According to PBE, TaVO₅ (No. 107) has a volume of 17.1 A^3/atom. Measurements on TaVO5 (Pnma) find a volume of 16.19 Å³/atom (diffraction).

At the LDA level, zinc-blende GaN (F-43m) (+2.25% uniaxial strain along [111]) shows a volume of 11.7 A^3/atom. Experiment gives unstrained GaN (P63mc) a volume of 11.52 Å³/atom (diffraction).

At the SevenNet-0 (machine-learned potential) level, PdNiCu₄Ga₄ (No. 99) (remark: doubtful: it relaxed to a cell whose proportions differ from the given one's by over 8%) shows a volume of 13.5 A^3/atom.

At the PBEsol level, forsterite (magnesium orthosilicate) (No. 62) (-3% uniaxial strain along [100]) shows a volume of 10.2 A^3/atom. When unstrained Mg2SiO4 (Pnma) is measured, the volume is 10.36 Å³/atom (295 K, diffraction).

At the MACE-MPA-0 (machine-learned potential) level, CoAgSi₂ (No. 31) shows a volume of 15.0 A^3/atom.

According to PBEsol, TiLi (No. 129) (remark: doubtful) has a volume of 17.9 A^3/atom.

According to MACE-MPA-0+D3(BJ) (machine-learned potential), Cs₃GaO₃ (No. 12) has a volume of 23.5 A^3/atom.

According to PBE, In₂NAs (No. 156) (+0.5% biaxial strain in the (0001) plane) has a volume of 22.4 A^3/atom.

At the PET-OMat-S (machine-learned potential) level, Fe₆CoPt (No. 123) (-0.5% biaxial strain in the (001) plane) shows a volume of 12.3 A^3/atom.

At the PBEsol level, HfNb₄C₂N₃ (No. 160) (+1.6% biaxial strain in the (0001) plane) shows a volume of 11.1 A^3/atom.

According to PBEsol, barium indium tantalate (No. 123) has a volume of 14.2 A^3/atom.

According to PBEsol, LaPdSb₂ (No. 129) has a volume of 24.8 A^3/atom.

According to PBE, VSi (No. 216) has a volume of 21.2 A^3/atom.

At the CHGNet 0.3.0 (machine-learned potential) level, PZT 50/50 (No. 99) (+1% uniaxial strain along [110]) shows a volume of 14.4 A^3/atom.

At the PBE+D3(BJ) level, ordered Hf₀.₅Ti₀.₅I₄ (No. 3) shows a volume of 38.0 A^3/atom.

At the r2SCAN level, sodium oxide (No. 224) shows a volume of 20.7 A^3/atom. Experiment gives Na2O (Fm-3m) a volume of 14.25 Å³/atom (diffraction).

According to PBE+D3(BJ), Cs2NaGaF6 (Fm-3m) has a volume of 16.8 A^3/atom.

According to GFN1-xTB (tight binding), ordered NbS₁.₅Se₀.₅ (No. 164) (P-3m1 order with 20% unlike pairs) has a volume of 16.5 A^3/atom.

At the GFN1-xTB (tight binding) level, GaB₄P₅ (No. 8) (+1.2% biaxial strain in the (001) plane) shows a volume of 14.1 A^3/atom.

According to MACE-MPA-0 (machine-learned potential), Hf4Al3C6 (P63/mmc) has a volume of 12.1 A^3/atom.

At the PBE level, Sc4YN5 (R-3m) shows a volume of 12.2 A^3/atom.

At the PBE+D3(BJ) level, SnReS₂Se₂ (No. 156) shows a volume of 20.8 A^3/atom.

At the PBE level, Li₄AgCuSb₂ (No. 160) shows a volume of 17.2 A^3/atom.

According to PW91, CaF2-type cobalt disilicide has a volume of 13.0 A^3/atom. Experiment gives CoSi2 (Fm-3m) a volume of 12.87 Å³/atom (diffraction).